1. CsBa4Au3Sb2 (space group R3m): DFT-HSE06 theoretical energy gap 0.55 eV
2. Na3BiO4 (space group P2/c): DFT-r2SCAN energy cost of O2 loss 2.55 eV per molecule, mass of O2 liberated in step 1 per unit mass of starting material 4.7 %
3. PbWO4 (space group I41/amd, no. 141), compare: structure: DFT-PBEsol volume calculated with the PBEsol functional 17.15 A^3/atom, energy of formation ΔEf (GGA-PBEsol) -1.896 eV/atom [experimental value: PbWO4 (I41/a): volume 14.89 Å³/atom (diffraction), formation enthalpy -1121 kJ/mol (298 K, Kubaschewski's thermochemical tables)]
4. BeIn2At4 (space group Fd-3m, no. 227): r²SCAN+rVV10 ΔEf -0.29 eV/atom
5. W2FeCoSi2 (space group Ama2), no spin: DFT-r2SCAN shear modulus of elasticity 170 GPa, Young's modulus 430 GPa
6. Lu2Au (space group Pnma, no. 62): DFT-r2SCAN net spin moment 0.00 μB per atom
7. Li2ZnBO2(BO3) (space group Cmc21, no. 36), gap: HSE06, wavelength: 589, thickness: 500: DFT-r2SCAN theoretical EP at the smallest direct gap 0.00 eV
8. MgFeO3 (space group R3, no. 146): r²SCAN+U theoretical Eg^dir 0.88 eV